Calculated properties

Q: What does GGA-PBEsol give for Ti2N (Pbcn)?
A: The volume is 12.0 Å³/atom.
When Ti2N (I41/amd) is measured, the volume is 12.58 Å³/atom (diffraction).

Q: What does r²SCAN give for CuSi3Y2 (P-6m2)?
A: The bulk modulus is 100 GPa.

Q: What does r²SCAN give for a (103)-oriented surface of Al2Sb4SnZn (I-42m)?
A: The surface energy is 0.64 J/m2.

Task: estimate the r²SCANh, of the electrons alone, at long wavelengths result for orthorhombic perovskite BaO3Ti.
Answer: birefringence 0.128 and refractive index 2.227
Experiment gives BaO3Ti (Amm2) a size of the birefringence of 0.115 (orthorhombic, single crystal, 273 K, n_a - n_b, orthorhombic axes, a polar) and a refractive index of 2.395 (orthorhombic, at 589 nm, least principal value).

Task: estimate the r²SCAN+U result for Ti5V2O13 (P-1).
Answer: bulk modulus 205 GPa

Q: What does r²SCAN give for Cu3O7Pb2Pd (P2/m)?
A: The density is 8.25 g/cm³, the energy above competing phases is 70 meV/atom and the cohesive energy is 3.99 eV/atom.

Task: estimate the r²SCAN result for O4PRb3 (Pnma).
Answer: static dielectric constant 6.7

Q: What does r²SCAN+rVV10 give for a (11-1)-oriented surface of AlB2O6Sb (C2/c)?
A: The ionization potential is 6.03 eV.